Computed values

Formula, Space group, Case, experiment, Functional, Remark, Result
LiO8, Cm, at 3 GPa, -, DFT-r2SCAN, -, computed VBM–CBM gap 0.0 eV
Li2CdI4, I-42m, -, -, BEEF-vdW, -, E_form -1.2 eV/atom
lutetium orthoarsenate, I41/a, -, -, DFT-HSE06, doubtful: it includes the strain energy of another functional's geometry, E_form -2.4 eV/atom
Zr2TiN, P63/mmc, -, -, DFT-r2SCAN, -, average volume per atom 17 Å³ per atom
Mg4ZnAl, I422, -, -, DFT-HSE06, without LO-TO splitting, highest optical phonon frequency at Γ 308 cm^-1
In5GaS8, I-4, [110] axis strained uniaxially by -1%, -, PET-OMAD-S (machine-learned potential), -, softest optical mode frequency at q = 0 (negative if unstable) 31.40 cm^-1
ZrRuRhGa, F-43m, +2.25% shear deformation between [110] and [001], -, SCAN, -, N(E) within ~0.2 eV of EF 0.082 states/eV per atom
HfSn2S6, R-3, -, -, DD-r2SCANH, -, computed VBM–CBM gap 1.8 eV
W6GeSi2, P-62m, -, -, PET-OMat-S (machine-learned potential), without LO-TO splitting, highest optical phonon frequency at Γ 367 cm^-1
La6CoO12, R-3, -, -, DFT-HSE06, doubtful, electron band mass 4.32 m_0
Ti2RhPt, P4/mmm, -, -, DFT-HSE06, -, computed VBM–CBM gap 0.0 eV
orthorhombic dicadmium stannate, -, biaxially strained by -1.2% in the (100) plane, -, DFT-r2SCAN, -, computed VBM–CBM gap 1.2 eV
MgLaRu2Ge2, P4mm, -, -, DFT-PBEsol, -, ρλ figure of merit for basal-plane transport 21.81 10⁻¹⁶ Ω m²; ρλ along the c-axis 31.77 10⁻¹⁶ Ω m²; Hill-averaged Poisson ratio 0.299; isotropic aggregate VP 4.623 km/s; S-wave velocity of the polycrystalline material 2.475 km/s; Debye characteristic temperature from elastic data 305.9 K
Tl2GeS, I-42d, -, -, DFT-r2SCAN, -, softest optical mode frequency at q = 0 (negative if unstable) 26.52 cm^-1
LaAgSi, I41md, +1.2% biaxial strain in the (001) plane, -, PET-MAD-S 1.6 (machine-learned potential), -, softest optical mode frequency at q = 0 (negative if unstable) 67.18 cm^-1
Ca2MgS3, Immm, -, -, evGW0@r2SCAN, -, computed VBM–CBM gap 4.7 eV
CaCu4P2, R-3m, biaxially strained by +1% in the (0001) plane, -, DFT-HSE06, -, average volume per atom 15 Å³ per atom
rhombohedral tetraaluminium tricarbide, -, -, formation enthalpy -51.55 kcal/mol (298 K), DFT-PBEsol, -, E_form -0.1 eV/atom
SnGe5S2Te4, Cm, [100] axis strained uniaxially by -1%, -, PET-MAD-S 1.6 (machine-learned potential), without LO-TO splitting, highest optical phonon frequency at Γ 219 cm^-1
Zr2AlSb3, P-4m2, -, -, r2SCAN-L, -, N(E) within ~0.2 eV of EF 0.363 states/eV per atom
K2LiInBr2Cl4, P1, -, -, DFT-PBEsol, -, electron band mass 0.87 m_0
MnBi2O6, P-31m, -, -, r2SCAN+SOC, not the ground state, N(E) within ~0.4 eV of EF 0.320 states/eV per atom; highest spin magnetic moment among all atomic sites 2.936 μB; largest orbital moment magnitude on any atom 0.019 μB
LiYAl4, P-3m1, -, -, PET-OMat-S (machine-learned potential), -, softest optical mode frequency at q = 0 (negative if unstable) 122.3 cm^-1
Pt2SiGe3, P3m1, -, -, DFT-PBEsol, -, E_form -0.1 eV/atom
RbNa2CuO2, I4/mmm, on the lattice of CsNa2CuO2, -, DFT-HSE06, -, computed lowest direct bandgap 3.704 eV
Rb2SnGeSbBi, Cm, -, -, DFT-HSE06, -, E_form -0.3 eV/atom
Mn2FeCoHfZrSi4, P2, -, -, r2SCAN+rVV10, -, computed VBM–CBM gap 0.0 eV
15R-carborundum, -, biaxially strained by -0.8% in the (11-20) plane, unstrained SiC (P3m1): volume 10.35 Å³/atom (diffraction), r2SCAN+D3(BJ), -, average volume per atom 10 Å³ per atom
O, Cmcm, -, -, r2SCAN+D3(BJ), -, computed VBM–CBM gap 1.3 eV
NaAgC2, P4/mmm, -, -, mBJ, -, computed VBM–CBM gap 1.8 eV
Na2PdO3, C2/m, -, -, DFT (LDA), -, average volume per atom 11 Å³ per atom
Au3Cu, Pm-3m, biaxially strained by -1% in the (110) plane, -, mBEEF, "doubtful: the k-mesh, or the interpolation on it, may be too coarse", N(E) within ~0.2 eV of EF 0.290 states/eV per atom; average Fermi velocity 8.544 10⁵ m/s